DFT results

crystal  space group  case  theory  result  measured
Y₃RuO₇  C222₁  -  r2SCAN  bulk modulus 147 GPa  -
Ag₂ZnGeTe₂Se₂  P1  -  r2SCAN+rVV10  formation energy -0.27 eV per atom  -
La₂NBr  P6₃/mmc  -  r2SCAN  magnetic moment 0.00 μB per atom  -
NaAsF6  R-3  -  r2SCAN+rVV10  shear modulus 13 GPa; Young's modulus 31 GPa  -
In₄SbTe₃  I4/mmm  -  r2SCAN+rVV10  shear modulus 25 GPa; Young's modulus 64 GPa  -
Al₂CS  I4̄2d  substitutional platinum impurity at the aluminum site (Pt_Al)  r2SCAN, against HSE06's band edges  defect's donor level, below the conduction-band bottom 0.27 eV; defect's deepest level, from the nearer band edge 0.27 eV; peak of the defect's emission 1.79 eV; defect's classical barrier to capture 1.73 eV  -
ScTiP  Pnma  -  r2SCAN+rVV10  largest atomic moment 0.66 μB; magnetisation 0.00 T; size of the spin polarisation at Fermi level 0.00 %; lead of parallel spins over the best other order -7 meV per magnetic atom  -
h-BN  -  -  HSE06  calculated least direct gap 6.06 eV  BN (hexagonal (layered), P63/mmc): smallest direct gap 6.42 eV (film, 300 K, photocurrent excitation spectroscopy)